Simulation summary

formula & space group & theory & remark & magnetic moment per atom [μB per atom] & experiment \\
\hline
zinc aluminum oxide Zn$_3$Al$_{24}$O$_{40}$ & Cm & DFT-HSE06 & the magnetic order is undecided & 0.0 & - \\
ordered CdTe$_{0.8}$S$_{0.2}$ & I$\bar{4}$ & r2SCAN+rVV10 & - & 0.0 & - \\
Cu2CdGeTe2S2 & C2 & r2SCAN+rVV10 & - & 0.0 & - \\
yttrium scandium nitride Y$_2$ScN$_3$ & C2/m & B3LYP & - & 0.0 & - \\
Pr$_3$Mg$_2$Ga$_9$ intermetallic & Immm & DFT-r2SCAN & 4f moments left out & 0.0 & - \\
ordered Cs$_{0.5}$Na$_{0.5}$GaH$_4$ & R$\bar{3}$ & DFT-r2SCAN & - & 0.0 & - \\
magnesium indium nitride Mg$_2$InN & Cmcm & DFT-HSE06 & - & 0.0 & - \\
yttrium manganese oxide Y$_2$Mn$_2$O$_7$ & Fd$\bar{3}$m & r2SCAN+U & - & 0.5 & saturation moment per atom = 0.4818 μB (powder, 5 K, magnetization versus field) \\
Mg$_8$In intermetallic & I4/mmm & DFT-r2SCAN & - & 0.0 & - \\
Hf4GaC2 & Cmcm & DFT-r2SCAN & - & 0.0 & - \\
yttrium copper germanide Y$_2$CuGe$_3$ & P6/mmm & r2SCAN+rVV10 & - & 0.0 & - \\
YSc$_2$Zn$_9$ intermetallic & R$\bar{3}$m & DFT-r2SCAN & - & 0.0 & - \\
platinum phosphide PtP$_3$ & Im$\bar{3}$ & DFT-r2SCAN & - & 0.0 & - \\
Dy2Y2Ir3 & I213 & DFT-r2SCAN & 4f moments left out & 0.0 & - \\
Al$_2$Te$_4$O$_{11}$ & Pc & DFT-HSE06 & - & 0.0 & - \\
Y2ZnTe & R-3m & optB86b-vdW & - & 0.0 & - \\